{"formula": "minrecordite CaZnC2O6", "xc": "GW (G0W0@PBE)", "calculated energy band gap [eV]": 6.86}
{"formula": "CoFe", "sg": "Cmmm", "xc": "PBEsol", "atomic volume [Å3/atom]": 10.9, "experiment": "CoFe (Pm-3m): volume 11.66 Å³/atom (diffraction)"}
{"formula": "hexagonal TaVN2", "sg": "P-6", "case": "under an applied pressure of 6 GPa", "xc": "PBE", "relative volume change [%]": -2.007}
{"formula": "SnBi2Sb2Te7", "sg": "P3m1", "case": "+2.4% biaxial strain in the (0001) plane, other dimensions held", "xc": "PBE0@PBE", "remark": "doubtful: the step to a band edge, which was taken from another method's bands, may not hold here", "calculated energy band gap [eV]": 0.78}
{"formula": "tetragonal tricadmium silicate (Cd3SiO5)", "sg": "P4/nmm", "case": "biaxially strained by -0.5% in the (001) plane", "xc": "MACE-MPA-0+D3(BJ) (machine-learned potential)", "atomic volume [Å3/atom]": 13.1}
{"formula": "MgZnO2", "sg": "P-4m2", "case": "at 10 GPa", "xc": "HSEsol", "calculated minimum direct band gap [eV]": 3.845, "experiment": "MgZnO2 (alloy, P63mc): band gap 4.5 eV (film)"}
{"formula": "monoclinic Ta3Ti2C5", "sg": "C2/m", "case": "uniaxially strained by -1.5% along [010]", "xc": "PBEsol", "atomic volume [Å3/atom]": 10.5}
{"formula": "orthorhombic TiTaSi4", "sg": "F222", "xc": "PBEsol", "E_form [eV atom⁻¹]": -0.63}
{"formula": "NaKHgTe2", "sg": "P-4m2", "xc": "PBEsol", "remark": "without LO-TO splitting", "highest optical phonon frequency at Γ [cm⁻¹]": 158}
{"formula": "Pt2Mo-type VNi2", "sg": "Immm", "case": "-3% uniaxial strain along [010]", "xc": "PBEsol", "maximum distance from Ni to its first-shell neighbors [Å]": 2.534, "mean transverse normal strain [%]": 1.383}
{"formula": "hexagonal Hf3Co3Ge2Si", "sg": "P-62m", "case": "keeping the Ti3Co3Ge2Si lattice", "xc": "LDA", "Fermi-level density of states [states/eV per atom]": 0.763}
{"formula": "cubic strontium titanate", "case": "biaxially strained by -1% in the (001) plane", "xc": "PBE", "ρ [g/cm3]": 5.045, "⟨d_NN⟩ [Å]": 2.119, "minimum first-shell coordination distance d_min of O [Å]": 1.951, "maximum distance from O to its first-shell neighbors [Å]": 1.983, "ε_⊥ (normal to the (001) plane) [%]": 0.647, "experiment": "unstrained SrTiO3 (Pm-3m): density 5.13 g/cm³ (specific gravity)"}
{"formula": "tetragonal Gd4NiAs", "sg": "P4/mcc", "xc": "PBE+U", "maximum site-projected spin moment [μB]": 7.100}
{"formula": "orthorhombic ordered Mg0.25Zn0.75O", "sg": "Pmm2", "case": "uniaxially strained by +1.6% along [100]", "xc": "PBE", "strain-induced change in total energy [meV per atom]": 1.080, "uniaxial stress σ (positive in tension) [GPa]": 1.813}
{"formula": "rhombohedral ordered Na0.75Li0.25Cl0.75I0.25", "sg": "R3m", "case": "biaxially strained by +2% in the (0001) plane", "xc": "PBEsol", "atomic volume [Å3/atom]": 23.7}
{"formula": "SiGe7", "sg": "Cm", "xc": "r2SCAN", "atomic volume [Å3/atom]": 22.4}